Calculated properties

r2SCAN+U+rVV10 run on Sr₂FeO₃Br in P4/nmm finished: atomic volume = 16.7 Å^3/atom; vs measured: volume = 16.72 Å³/atom (diffraction)
r2SCAN run on NdNi₂Al₃ in P6/mmm finished: main Raman peak position = 129 cm^-1
r2SCAN run on CoNi7Si8 in P-1, at 600 K finished: ω at 50% κph accumulation = 77 cm^-1, ω at 90% κph accumulation = 156 cm^-1
r2SCAN + spin-orbit coupling run on HfZrO4 in P-4m2, electrons finished: peak relaxation-time-normalized power factor at room temperature = 13 ×10¹⁰ W/(m K² s), peak relaxation-time-normalized power factor at 600 K = 34 ×10¹⁰ W/(m K² s), peak relaxation-time-normalized power factor at 900 K = 49 ×10¹⁰ W/(m K² s)
r2SCAN run on Ca₂BiScO₆ in P2₁/c finished: centre of the most intense infrared absorption band = 539 cm^-1, integrated intensity of the strongest infrared absorption band = 897 km/mol, total intensity of the IR-active modes = 9151 km/mol, frequency of the highest polar LO mode = 686 cm^-1
r2SCAN run on Sr4Al6O12Te in I-43m (remark: signs depend on the cell's orientation) finished: r41^el = 0.53 pm/V
r2SCAN run on Cr₂VS₄ in C2/m finished: root-mean-square displacement of sulfur atoms along a at 298 K = 0.077 angstrom, RMS atomic displacement (S, b axis, 298 K) = 0.073 angstrom, root-mean-square displacement of sulfur along the c axis at 298 K = 0.074 angstrom
r2SCAN run on Ba(IO3)2 in C2/c, at 300 K finished: a-axis lattice thermal conductivity = 1.4 W/mK, lattice contribution to the b-axis thermal conductivity = 0.78 W/mK, lattice thermal conductivity along the c axis = 1.5 W/mK
r2SCAN run on Nb₂RuPtSn₂ in I4̄2d finished: average on-site harmonic force constant for niobium = 202 N/m, average on-site harmonic force constant for ruthenium = 245 N/m, average on-site harmonic force constant for platinum = 220 N/m, average on-site harmonic force constant for tin = 187 N/m
r2SCAN run on Sn₄O(PO₄)₂ in P2₁/c finished: ε∞ = 3.96, ε_ion = 6.64, optical index n = 1.99, birefringence Δn = 0.065, sub-bandgap reflectance = 0.110, electronic contribution to the polarizability = 28.9 Å³ per formula unit
r2SCAN run on ordered Hf₀.₂₅Zr₀.₇₅O₂ in I4̄2m (remark: without LO-TO splitting) finished: ω_max(Γ) = 708 cm^-1
r2SCAN+rVV10 run on BaGa2Te4 in P4/nbm, at 300 K finished: median phonon mean free path for heat conduction = 37 nm, median group velocity vg of the heat carriers = 1.5 km/s, median relaxation time τ of the heat carriers = 23 ps
r2SCAN run on PtSc₆O₁₂ in R3̄, at 300 kelvin finished: 50% thermal conductivity accumulation frequency at 100 nm grain size = 82 cm^-1, 90% thermal conductivity accumulation frequency at 100 nm grain size = 278 cm^-1
r2SCAN run on YRu2P2 in I4/mmm finished: electron-phonon resistivity at 300 K = 21.0 μΩ cm
r2SCAN and r2SCAN+rVV10 run on Bi₂MgTe₄ in R3̄m finished: ε∞ = 15.9, ε_ion = 32.6, optical index n = 3.99, birefringence Δn = 0.512, sub-bandgap reflectance = 0.359, electronic contribution to the polarizability = 45.3 Å³ per formula unit
r2SCAN + spin-orbit coupling run on InSeS in P2₁/c finished: electrical conductivity per relaxation time σ/τ of the undoped material in its most conductive direction at 900 K = 0.00076 ×10¹⁸ per Ω m s, undoped conductivity-to-relaxation-time ratio in the second most conductive principal direction at 900 K = 0.00067 ×10¹⁸ per Ω m s, smallest principal value of intrinsic σ/τ at 900 K = 0.00022 ×10¹⁸ per Ω m s